Simulation summary

With r2SCAN meta-GGA, we obtain for Fe4InGaN2 (space group #187) (remark: doubtful) a volume per atom of 11 Å³ per atom.
Calculations on orthorhombic SrCuO2 with r2SCAN+rVV10 yield a volume per atom of 13 Å³ per atom.
Calculations on Nb2Ir2GaBi (space group #122) with MACE-MPA-0 (machine-learned potential) yield a volume per atom of 20 Å³ per atom.
Calculations on Hf2FePtSb2 (space group #122) (+1.2% equibiaxial strain in (001)) with r2SCAN+rVV10 yield a volume per atom of 20 Å³ per atom.
Calculations on Sr2Rh4NiP3 (space group #115) (-1% equibiaxial strain in (100)) with DFT (PBEsol) yield a volume per atom of 16 Å³ per atom.
With r2SCAN meta-GGA, we obtain for Cr4BC (space group #97) (+0.8% equibiaxial strain in (001)) a volume per atom of 9 Å³ per atom.
With PET-OMat-S (machine-learned potential), we obtain for MoFe7 (space group P-6m2) a volume per atom of 11 Å³ per atom.
With r2SCAN meta-GGA, we obtain for MgGaAlSe2TeS (space group P1) (P1 order with 100% unlike pairs) a volume per atom of 26 Å³ per atom.
Calculations on ordered Hf0.75Zr0.25O2 (space group #166) (under 10 GPa) with DFT (PBEsol) yield a volume per atom of 10 Å³ per atom.
Calculations on In3Al2N4Sb (space group #160) with r2SCAN meta-GGA yield a volume per atom of 17 Å³ per atom.
Calculations on TaMoB (space group #63) with PET-OMat-S (machine-learned potential) yield a volume per atom of 13 Å³ per atom.
With DFT (PBEsol), we obtain for ordered Ti0.5Zr0.5Al2 (space group #216) a volume per atom of 17 Å³ per atom.
Calculations on Cu2HgSnS2Se2 (space group P1) with DFT (PBEsol) yield a volume per atom of 22 Å³ per atom.
Calculations on CuInTe2 (copper indium telluride) (space group #122) (-0.75% axial strain in the [001] direction) with DFT (PBEsol) yield a volume per atom of 30 Å³ per atom. Experimentally, unstrained CuInTe2 (I-42d) has a volume of 29.33 Å³/atom (diffraction).
With MACE-MPA-0 (machine-learned potential), we obtain for Lu3In5 (space group #65) a volume per atom of 25 Å³ per atom.
Calculations on C4H4I2ZnN2 (space group #15) with r2SCAN+D3(BJ) yield a volume per atom of 15 Å³ per atom.